monoclinic InGaAsSb (P21/m), in the unit cell of InGaPSb; DFT-r2SCAN; frequency of the lowest Γ-point optical mode (negative values denote imaginary frequencies): 18.58 1/cm
orthorhombic Mg2Cl3Br (Pmm2); GLLB-SC (remark: doubtful); m_h* (harmonic average over directions): 1.954 m_e
Au3TeSe3Br (R3m); PET-OMat-S (machine-learned potential); G_VRH: 7.91 GPa; polycrystalline Young's modulus (Hill): 20.31 GPa; elastic constant C11: 63.44 GPa; elastic constant C12: 26.46 GPa; elastic constant C13: 9.11 GPa; elastic constant C33: 6.80 GPa
orthorhombic SiSSe (Ima2), (010) biaxial strain, ε_∥ = +2%, ε_⊥ = 0; r2SCAN+D3(BJ); frequency of the lowest Γ-point optical mode (negative values denote imaginary frequencies): 57.65 1/cm
orthorhombic SnGe5Si2 (Pmm2); SCAN (remark: doubtful: it includes the strain energy of another functional's geometry); enthalpy of formation: 0.06 eV per atom
orthorhombic TaNb3V4Al4 (Pmm2), under biaxial strain of +0.5% in the (001) plane; DFT-r2SCAN; maximum distance from Al to its first-shell neighbors: 3.036 angstrom; out-of-plane strain ε_⊥ for the (001) orientation: -0.403 %
tetragonal Cu2HgSiSe4 (I-42m); DFT-r2SCAN; enthalpy of formation: -0.35 eV per atom
orthorhombic In2Al2AsSb3 (Pmm2); r2SCAN+D3(BJ)-ATM; volume per atom: 30.0 Å³/atom
Si4GeC3 (P-43m); DFT-r2SCAN; volume per atom: 12.7 Å³/atom
tetragonal Cd2AsCl (I-42d); HISS (remark: doubtful); m_h* (harmonic average over directions): 2.283 m_e
hexagonal ZrPtGe (P-62m), in the unit cell of ZrNiGe; HISS+SOC; calculated E_g: 0.00 eV
triclinic BeInAlSe3S (P1); DFT-r2SCAN; average bond length from S to its 3 closest atoms: 2.296 angstrom
Cu2CrGaO4 (C2/m); PET-OMat-S (machine-learned potential); K_0: 146 GPa
AlB4Sb5 (R3m); LAK; D(E) averaged from about 0.2 eV below to about 0.2 eV above E_F: 0.076 states/eV per atom
ilmenite-type ZnSnO3 (R-3), -3% biaxial strain in the (0001) plane; DD-r2SCANH; calculated smallest direct gap: 4.708 eV; vs experiment: unstrained ZnSnO3 (R-3): band gap 3.7 eV (powder, optical absorption)
orthorhombic RuGe2 (Pnnm), in the unit cell of PtGe2; PET-OMat-S (machine-learned potential); frequency of the lowest Γ-point optical mode (negative values denote imaginary frequencies): 25.53 1/cm
tetragonal ScNbMoGa (P4mm), under biaxial strain of +0.5% in the (110) plane; PET-OMat-S (machine-learned potential); E_strained − E_unstrained: 0.607 meV atom⁻¹; mean in-plane normal stress in the tension-positive convention: 1.056 GPa
cubic MgPdCuGe (F-43m); GAM; volume per atom: 15.3 Å³/atom
AgAlTe2 (R-3m); MACE-MPA-0 (machine-learned potential) (remark: without LO-TO splitting); highest-frequency Γ mode without LO–TO splitting: 209 1/cm
monoclinic Na4Ni3Pd3 (Cm); SOGGA; D(E) averaged from about 0.4 eV below to about 0.4 eV above E_F: 1.089 states/eV per atom; spin polarization around the Fermi energy: -43.05 %; largest atomic spin magnetic moment: 0.547 Bohr magnetons; mixing enthalpy with respect to Immm Na2Pd3 and Immm Na2Ni3: -7.923 meV atom⁻¹
orthorhombic TlNbO4 (Pnc2), in the unit cell of InNbO4; DFT-r2SCAN; frequency of the lowest Γ-point optical mode (negative values denote imaginary frequencies): 84.59 1/cm; mean electronic dielectric constant ε_∞: 5.628; n_∞ (orientational average): 2.372
triclinic ZnCdSn2P3As (P1), (001) biaxial strain, ε_∥ = +2%, ε_⊥ = 0; DFT-PBEsol (remark: without LO-TO splitting); highest-frequency Γ mode without LO–TO splitting: 320 1/cm
InGeSb (P63mc); DFT-HSE06 (remark: without LO-TO splitting); highest-frequency Γ mode without LO–TO splitting: 181 1/cm
orthorhombic Li2SnO3 (lithium stannate) (Cmmm), -1.2% [100] uniaxial strain; rigid-ion Morse (force field); volume per atom: 10.4 Å³/atom